According to r2SCAN, ordered Sc₀.₅In₀.₅N [#166] (pressure: 3 GPa) has a volume per atom of 11.9 Å^3/atom.
At the LDA level, Ni₂Si₃V [#115] (remark: doubtful: it includes the strain energy of another functional's geometry) shows an E_f of -0.40 eV per atom.
According to PBEsol, Ti2Rh [Fd-3m] has an average DOS within approximately ±0.2 eV of the Fermi level of 1.788 states/eV per atom.
According to SCAN0, CsLiNaS₄Ta [#82] (pressure: 4 GPa) has a calculated energy band gap of 4.50 eV.
At the vdW-DF-cx level, Ti4AgC2Sb [P-6m2] shows a volume per atom of 14.3 Å^3/atom.
According to r2SCAN, Al₂N₄ScY [#160] has a me* of 0.35 m_0.
At the HSE06 level, Hf₂Si₆W [#21] shows an average DOS within approximately ±0.2 eV of the Fermi level of 0.181 states/eV per atom.
According to PBEsol, post-perovskite GeMgO₃ [#63] (biaxially strained by -2% in the (010) plane) has an ε(0) of 16.8. As measured, unstrained GeMgO3 (Pbca) has a static permittivity of 6.8 (polycrystal, microwave dielectric measurement).
At the PBE0 level, AlIn3P3Sb [Pm] (+2.4% uniaxial strain along [100]) shows a calculated minimum direct energy gap of 1.403 eV.
At the DD-r2SCANH level, H₄Sn [#15] (pressure: 8 GPa) shows a calculated energy band gap of 4.56 eV.
At the r2SCAN level, AgBi₃O₆ [#10] shows a lowest optical-branch frequency at the BZ center (negative for an imaginary mode) of 31.34 cm^-1.
According to optB88-vdW, AgCuIn₂Ni [#8] has an average DOS within approximately ±0.4 eV of the Fermi level of 0.425 states/eV per atom.
At the HSE06 level, F₄InKTl₂ [#6] (remark: doubtful: it includes the strain energy of another functional's geometry) shows an energy relative to the composition-weighted average of KTl₃F₄ and KIn₃F₄ in their Pm forms of -9.258 meV atom⁻¹.
According to HSE06, Ag2HgSe4 [I41/a] has a lowest optical-branch frequency at the BZ center (negative for an imaginary mode) of 10.41 cm^-1.
At the PBEsol level, AsBiSr₃ [#59] (remark: doubtful) shows a mean high-frequency relative permittivity of 10.41 and a n_avg (long-wavelength limit, mean over directions) of 3.226.
According to PBEsol, L12 HfPt3 [Pm-3m] (-2.25% biaxial strain in the (001) plane) has a calculated energy band gap of 0.00 eV.
At the LDA level, L12 AgPt₃ (+0.8% [001] uniaxial strain) shows a lowest optical-branch frequency at the BZ center (negative for an imaginary mode) of 124.5 cm^-1.
At the HISS level, CuIO₆Sr [#149] shows a lowest optical-branch frequency at the BZ center (negative for an imaginary mode) of 127.4 cm^-1.
At the PBEsol level, LiO₂Y [#194] shows a C44 of -1.14 GPa.
According to PET-OMat-S (machine-learned potential), Cl₅Na₂Sc [#123] (remark: doubtful: the cell is unstable against strain in DFT) has a C11 of 28.02 GPa, a C12 of 3.39 GPa, a C13 of 0.85 GPa, a C33 of 61.62 GPa and a C44 of -22.33 GPa.
At the r2SCAN level, chalcopyrite N₂SnZn (pressure: 5 GPa) shows a lowest optical-branch frequency at the BZ center (negative for an imaginary mode) of 140.4 cm^-1.
According to optB88-vdW, O₁₁Sc₂Si₃Sn [#1] (with the lattice vectors of Al₂SnSi₃O₁₁) has a calculated energy band gap of 3.42 eV.
According to HSE06, Hg2Cd2Se3Te [Pm] (+1.5% biaxial strain in the (100) plane, other dimensions held) has a calculated minimum direct energy gap of 0.276 eV.
According to PET-MAD-S 1.6+D3(BJ) (machine-learned potential), ordered In₀.₅Ga₀.₁₂₅Al₀.₃₇₅P [#119] has a volume per atom of 22.6 Å^3/atom.
According to HISS, F₆RbTa [#225] (uniaxial strain ∥ [001]: +2%, transverse dimensions constant) has a calculated energy band gap of 9.87 eV.
At the HSE06 level, NaPRb₂ [#194] (biaxially strained by +1.5% in the (0001) plane, cell otherwise fixed) shows a calculated energy band gap of 0.76 eV.
At the PET-OMAD-S (machine-learned potential) level, ordered Sn₀.₅Ge₀.₅O₂ [#119] (biaxially strained by +1% in the (001) plane) shows a κl,avg (300 K) of 9.963 W m-1 K-1, a lattice thermal conductivity perpendicular to the c axis at room temperature of 10.00 W m-1 K-1, a phonon thermal conductivity along the c-axis at room temperature of 9.880 W m-1 K-1 and an isotopically pure lattice thermal conductivity κ_pure at room temperature, averaged over x, y and z of 10.07 W m-1 K-1.
At the PBEsol level, AlRh [Cmmm] shows a resistivity ρ at 300 K of 4.3 μΩ·cm.
At the PBEsol level, BaSb₂SnZn [#36] shows an E_f of -0.46 eV per atom.
According to MACE-MPA-0 (machine-learned potential), CdO₄Sc₂ [#160] has a GH of 37.56 GPa, a VRH Young's modulus of 103.1 GPa, a C11 of 203.6 GPa, a C12 of 126.0 GPa, a C13 of 86.18 GPa and a C33 of 205.9 GPa.
At the MS2 level, F₃GeLi [#160] (remark: doubtful: it includes the strain energy of another functional's geometry) shows an E_f of -2.34 eV per atom.
According to Tersoff (force field), ordered Ge₀.₂₅Si₀.₇₅ [#10] (biaxially strained by -0.5% in the (010) plane) has an E_strain of 0.614 meV atom⁻¹ and a direction-averaged in-plane stress σip (positive for tension) of -0.960 GPa.